Simulation summary

Ti₂WCu in No. 123; WC; density of states within about 0.2 eV of the Fermi level 0.973 states/eV per atom; mean Fermi velocity 3.306 10⁵ m/s
MgZrPd2 in Fm-3m, (110) surface, 6.9 Å film; PBEsol (remark: doubtful); density of states within about 0.2 eV of the Fermi level 0.750 states/eV per atom
LaNiCuGa in R3m, (11-20) surface, 10.5 Å film; r2SCAN+rVV10; density of states within about 0.2 eV of the Fermi level 0.761 states/eV per atom
CoPdNi₂ in No. 123; r2SCAN; density of states within about 0.2 eV of the Fermi level 0.913 states/eV per atom; mean Fermi velocity 3.681 10⁵ m/s; spin polarisation near the Fermi level -63.33 %; largest spin moment on one atom 2.068 μB
(11-20) ScHfN₂ surface in No. 166, 4.8 Å thick film; HSE12s; density of states within about 0.2 eV of the Fermi level 0.452 states/eV per atom
(110) Y₂ScAg surface in No. 123, 9.9 Å thick film; r2SCAN; density of states within about 0.2 eV of the Fermi level 1.330 states/eV per atom
RuIrO4 in I41md, (110) surface, 11.2 Å film; HSE06; density of states within about 0.2 eV of the Fermi level 0.380 states/eV per atom
BaLaAu₂Sn₂ in No. 164; PBEsol; density of states within about 0.2 eV of the Fermi level 0.436 states/eV per atom; shear modulus (Hill average) 29.02 GPa; Young's modulus (Hill average) 74.23 GPa; elastic constant C11 126.3 GPa; elastic constant C12 39.12 GPa; elastic constant C13 38.32 GPa
(11-20) IrCo₂Pt surface in No. 166, 5.3 Å thick film; HSE06; density of states within about 0.2 eV of the Fermi level 0.168 states/eV per atom; spin polarisation near the Fermi level -19.05 %; largest spin moment on one atom 2.373 μB
Mg₂ScZn in No. 139; LDA; density of states within about 0.2 eV of the Fermi level 0.459 states/eV per atom
(001) Ca₂FeN₂ surface in No. 12, 5.6 Å thick film; PBEsol (remark: not the ground state); density of states within about 0.2 eV of the Fermi level 0.536 states/eV per atom; spin polarisation near the Fermi level 60.75 %; largest spin moment on one atom 1.346 μB
MnAu₂Zn in No. 225; HSE06; density of states within about 0.2 eV of the Fermi level 0.266 states/eV per atom; spin polarisation near the Fermi level -16.83 %; largest spin moment on one atom 4.473 μB
(100) ScPd₅Ag₂ surface in No. 139, 6.0 Å thick film; WC (remark: doubtful); density of states within about 0.2 eV of the Fermi level 0.434 states/eV per atom
IrPt3 in P4/nmm, (100) surface, 8.2 Å film; MS-PBEl; density of states within about 0.2 eV of the Fermi level 1.627 states/eV per atom
CeCoGe in No. 129; PBEsol+SOC; density of states within about 0.2 eV of the Fermi level 1.815 states/eV per atom; largest spin moment on one atom 0.612 μB; largest orbital moment on one atom, in size 0.255 μB
(010) Ca₃Ag₂Ge₄ surface in No. 12, 8.7 Å thick film; HSE06; density of states within about 0.2 eV of the Fermi level 0.383 states/eV per atom
palladium silicide in No. 129; r2SCAN; density of states within about 0.2 eV of the Fermi level 0.127 states/eV per atom
LaInO in P4/nmm, (100) surface, 8.1 Å film; PBEsol (remark: doubtful); density of states within about 0.2 eV of the Fermi level 0.701 states/eV per atom
(101) Sr₃Au₂Sn surface in No. 123, 14.4 Å thick film; r2SCAN+SOC (remark: doubtful); density of states within about 0.2 eV of the Fermi level 0.574 states/eV per atom
CaFe₂SiP, slab cut parallel to the (100) plane, ~8 Å thick, outermost Ca replaced by Y; PBEsol (remark: doubtful: the cells may differ in a second way, such as a distortion that only some of them made, so their differences needn't come from the stated change); density of states within about 0.2 eV of the Fermi level 0.822 states/eV per atom; spin polarisation near the Fermi level 4.27 %; largest spin moment on one atom 1.251 μB
LaZnAs₂, slab cut parallel to the (100) plane, with a thickness of about 8 Å, orientation given in the ordered crystal's own axes; PBEsol; density of states within about 0.2 eV of the Fermi level 0.215 states/eV per atom
PrRuGe in No. 129; HSE03; density of states within about 0.2 eV of the Fermi level 0.640 states/eV per atom; spin polarisation near the Fermi level -12.61 %; largest spin moment on one atom 2.070 μB; vs measured: ordered moment 2.39 μB (for Pr, neutron diffraction)
CoNi₂, slab cut parallel to the (001) plane, ~10 Å thick, outermost Ni replaced by Si; HSE06; density of states within about 0.2 eV of the Fermi level 0.292 states/eV per atom; spin polarisation near the Fermi level -7.32 %; largest spin moment on one atom 2.200 μB
(11-20) MgYAlGe₂ surface in No. 156, 6.4 Å thick film; LDA; density of states within about 0.2 eV of the Fermi level 0.387 states/eV per atom